DFT results

## Na2O4SiSr [P213, cubic]
r2SCAN results
calculated E_gap: 3.78 eV

## AgAs2Sm [Pnma, orthorhombic]
the Hubbard-I limit (on PBEsol, with multiplets scaled to measurement) results
unoccupied 4f level position (EF = 0): 1.57 eV
mean lanthanide oxidation state in the Hubbard-I limit: 3

## BiI3 [P21, monoclinic]
PBE results
net magnetic moment μ: 0.00 μB/atom

## B2CsF7 [Imm2, orthorhombic]
PBE results
mass per unit volume: 2.31 g/cc
ΔE vs. competing phases: 14 meV/atom
cohesive energy: 5.07 eV/atom

## F3OOs [I4/m, tetragonal]
r2SCAN+rVV10 results
heat of formation: -1.65 eV/atom

## chalcopyrite CuFeS2
r2SCAN results
heat of formation: -0.54 eV/atom
experiment: formation enthalpy = -194.9 kJ/mol, or -0.505 eV/atom (chalcopyrite, 298 K)

## NOSbTh2 [I-4m2, tetragonal]
r2SCANh results
heat of formation: -2.51 eV/atom

## GaO2Tl [P212121, orthorhombic]
DD-r2SCANH with spin-orbit coupling results
calculated E_gap: 4.13 eV

## BiFeO3 [P63/mmc, hexagonal]
r2SCAN+U results
heat of formation: -1.42 eV/atom

## Br2Pt4Se3 [I-4m2, tetragonal]
r2SCAN+rVV10 results
heat of formation: -0.33 eV/atom

## RhPtAg2Cd4 [P4mm]
r2SCAN+rVV10 results
shear modulus: 34.5 GPa
Young modulus: 94.3 GPa

## ZnCl2 [Pnma]
HSE06 results
calculated E_gap: 5.23 eV

## Co9CuFe6 [Pm-3m, cubic]
r2SCAN results
V/N: 11.3 A^3/atom

## Be2AlF7 [I4/mmm]
r2SCAN results
heat of formation: -3.54 eV/atom

## Al8FeMn4 [Immm, orthorhombic]
r2SCAN results
maximum local moment m_max: 2.93 μB
magnetic polarization J: 0.00 T
spin polarization ratio at the Fermi energy (absolute value): 0.0 %
energy gain of the FM state over the most stable alternative spin configuration: -72 meV per magnetic atom

## F6FeMn [P21/c, monoclinic]
r2SCAN+U results
net magnetic moment μ: 0.00 μB/atom

## I3MnRb [Cc, monoclinic]
r2SCAN results
maximum local moment m_max: 4.39 μB
magnetic polarization J: 0.00 T
energy gain of the FM state over the most stable alternative spin configuration: -21.8 meV per magnetic atom

## NbTe2Br6 [P-1]
HSE06 results
calculated smallest direct band-gap energy Eg,dir: 1.33 eV

## Br6K2Ti [Fm-3m, cubic]
r2SCAN results
net magnetic moment μ: 0.00 μB/atom

## BO3Sb [Pc, monoclinic]
rev-vdW-DF2 results
mass per unit volume: 4.40 g/cc
ΔE vs. competing phases: 66 meV/atom

## PbCuSeF [P4/nmm]
r2SCAN results
mass per unit volume: 8.31 g/cc
ΔE vs. competing phases: 23 meV/atom
cohesive energy: 3.69 eV/atom

## Al4ScY [F-43m, cubic]
PBEsol results
heat of formation: -0.51 eV/atom

## NaF2 [P21/m]
r2SCAN+rVV10 results
shear modulus: 14 GPa
Young modulus: 36 GPa

## β-P2W
r2SCAN results
net magnetic moment μ: 0.00 μB/atom

## AlH2Rb [Pnma, orthorhombic]
HSE06 results
calculated E_gap: 1.63 eV

## Ba2Sc2O5 [P4/nmm]
r2SCAN results
heat of formation: -3.42 eV/atom

## LaZn5 [P6/mmm, hexagonal]
r2SCAN results
heat of formation: -0.35 eV/atom
experiment: formation enthalpy = -188 kJ/mol, or -0.325 eV per atom (give or take 0.039, at 298 K, by solution calorimetry in tin)

## La2Pt7 [R-3m, rhombohedral], spin-unpolarized
r2SCAN results
heat of formation: -0.96 eV/atom

## F6K2NaY [Fm-3m, cubic]
r2SCAN results
shear modulus: 21 GPa
Young modulus: 54 GPa

## YBi2O4Br [P4/mmm]
PBE results
mass per unit volume: 7.53 g/cc
ΔE vs. competing phases: -51 meV/atom
cohesive energy: 4.87 eV/atom

## LiNaSe [Pnma, orthorhombic]
HSE06 results
calculated smallest direct band-gap energy Eg,dir: 3.49 eV
mass per unit volume: 3.09 g/cc
ΔE vs. competing phases: -7 meV/atom

## AlFeNiO4 [P4122, tetragonal]
r2SCAN+U results
heat of formation: -2.15 eV/atom